{"formula": "tetragonal Sc2CoGa", "sg": "P4/mmm", "xc": "r²SCAN", "magnetic moment per atom [μB per atom]": 0.20}
{"formula": "monoclinic YNiIn", "sg": "C2/m", "xc": "PBEsol", "lowest optical phonon frequency at Γ (imaginary shown as negative) [cm-1]": 81.96}
{"formula": "tetragonal Sc3PtMn2", "sg": "P4/mmm", "xc": "PBEsol", "bulk modulus K [GPa]": 93}
{"formula": "trigonal MgHgZn4Te6", "sg": "P3m1", "xc": "PET-OMat-S+D3(BJ) (machine-learned potential)", "enthalpy of formation [eV per atom]": -0.39}
{"formula": "triclinic Ag2Al2S2TeSe", "sg": "P1", "case": "P1 order with 50% unlike pairs", "xc": "PBEsol", "average volume per atom [Å³ per atom]": 23.3}
{"formula": "tetragonal SrPdSe", "sg": "I41md", "case": "on the lattice of SrPdTe", "xc": "HSE06", "calculated smallest direct gap [eV]": 0.556}
{"formula": "antiperovskite Co4N", "case": "at 16 GPa", "xc": "r²SCAN", "remark": "doubtful: two programs disagree under PBEsol", "reflectance at 589 nm [%]": 55.96, "extinction coefficient at 589 nm": 3.230, "extinction coefficient at 193 nm": 1.964}
{"formula": "cubic GdGaO3", "sg": "Pm-3m", "xc": "mBEEF", "hole effective mass m_h* harmonically averaged over directions [m_e]": 0.735, "highest spin magnetic moment among all atomic sites [μ_B]": 6.820, "median optical excitation energy [eV]": 8.247}
{"formula": "cubic ZrV3Rh12", "sg": "Im-3m", "xc": "r²SCAN", "enthalpy of formation [eV per atom]": -0.49}
{"formula": "orthorhombic MoFe3", "sg": "Cmcm", "xc": "r²SCAN", "remark": "doubtful: it includes the strain energy of another functional's geometry", "enthalpy of formation [eV per atom]": 0.18}
{"formula": "U2Mo", "sg": "I4/mmm", "xc": "PBEsol+D3(BJ)-ATM+SOC", "average volume per atom [Å³ per atom]": 17.8}
{"formula": "hexagonal VNiGa", "sg": "P63/mmc", "xc": "PBEsol", "remark": "without LO-TO splitting", "highest optical phonon frequency at Γ [cm-1]": 288}
{"formula": "orthorhombic ZnIn2SnSb4", "sg": "Pmm2", "xc": "r²SCAN", "average volume per atom [Å³ per atom]": 33.5}
{"formula": "orthorhombic Nb11Mo", "sg": "Immm", "xc": "HSE06", "enthalpy of formation [eV per atom]": -0.02}
{"formula": "monoclinic NbSTe", "sg": "Cm", "xc": "SOGGA", "remark": "doubtful: the average over energy may be far from the value at the Fermi level itself, and can even change the other way", "average DOS within approximately ±0.4 eV of the Fermi level [states/eV per atom]": 0.725}
{"formula": "monoclinic RhCo2Cu2Al5", "sg": "C2/m", "xc": "LDA", "remark": "doubtful: it includes the strain energy of another functional's geometry", "enthalpy of formation [eV per atom]": -0.46}
{"formula": "monoclinic V2Au", "sg": "C2/m", "xc": "SevenNet-0 (machine-learned potential)", "bulk modulus K [GPa]": 185}
{"formula": "trigonal Hf2Ni4ZnGa", "sg": "P-31m", "xc": "PET-OMat-S (machine-learned potential)", "enthalpy of formation [eV per atom]": -0.52}
{"formula": "orthorhombic MnCr2B4", "sg": "Immm", "xc": "r²SCAN", "magnetic moment per atom [μB per atom]": 0.50}
{"formula": "FeMnNi3", "sg": "Imm2", "xc": "PET-OMat-S (machine-learned potential)", "average volume per atom [Å³ per atom]": 11.5}
{"formula": "rhombohedral CuInSe2", "sg": "R3m", "xc": "HSE06", "calculated band-gap energy [eV]": 0.00, "expt.": "CuInSe2 (chalcopyrite, I-42d): band gap 1.01 eV (quoted experimental gap-composition relation)"}
{"formula": "antiperovskite Sc3TlC", "xc": "PBEsol", "average volume per atom [Å³ per atom]": 18.2}
{"formula": "orthorhombic NaCd2InS4", "sg": "Fmm2", "xc": "MVS", "strong-absorption onset (α = 10 μm⁻¹) [eV]": 3.861, "reflectance at 589 nm [%]": 14.27, "refractive index at 589 nm": 2.215, "extinction coefficient at 589 nm": 0.000, "refractive index at 193 nm": 2.384, "extinction coefficient at 193 nm": 1.444}
{"formula": "V2CuGe", "sg": "Ama2", "xc": "r²SCAN", "average volume per atom [Å³ per atom]": 13.2}
{"formula": "rhombohedral KCuF6", "sg": "R-3", "xc": "PBEsol", "lowest optical phonon frequency at Γ (imaginary shown as negative) [cm-1]": 67.46}
{"formula": "Ta2Co3Ir", "sg": "R-3m", "xc": "LDA", "average DOS within approximately ±0.2 eV of the Fermi level [states/eV per atom]": 1.382, "spin polarization near E_F [%]": -37.51, "highest spin magnetic moment among all atomic sites [μ_B]": 0.556}
{"formula": "Mg5ZnS2Te4", "sg": "P3m1", "xc": "PBEsol", "calculated density [g/cm3]": 3.682, "average nearest-neighbour interatomic distance [Å]": 2.577, "lattice parameter a [Å]": 4.310, "Mg-site bond length averaged over the 4 nearest neighbours [Å]": 2.673}
{"formula": "rhombohedral PbGe8C", "sg": "R3m", "xc": "v2-sregTM", "remark": "doubtful: the k-mesh, or the interpolation on it, may be too coarse", "average DOS within approximately ±0.2 eV of the Fermi level [states/eV per atom]": 0.093}
{"formula": "hexagonal Zr6GaP2", "sg": "P-62m", "case": "+1.5% biaxial strain in the (0001) plane", "xc": "r²SCAN", "average DOS within approximately ±0.2 eV of the Fermi level [states/eV per atom]": 0.295, "strain energy E_s [meV/atom]": 6.580, "avg. in-plane stress (+ = tension) [GPa]": 3.616}
{"formula": "rhombohedral Ge", "sg": "R-3m", "xc": "r²SCAN", "average DOS within approximately ±0.2 eV of the Fermi level [states/eV per atom]": 0.444, "average Fermi velocity [10⁵ m/s]": 14.57}
{"formula": "monoclinic Ba2GeSe2S2", "sg": "P21/m", "xc": "PBEsol", "calculated smallest direct gap [eV]": 1.628}
{"formula": "orthorhombic TaMnIr2", "sg": "Pmmm", "xc": "LDA", "remark": "not the ground state", "average DOS within approximately ±0.4 eV of the Fermi level [states/eV per atom]": 0.879, "highest spin magnetic moment among all atomic sites [μ_B]": 1.903}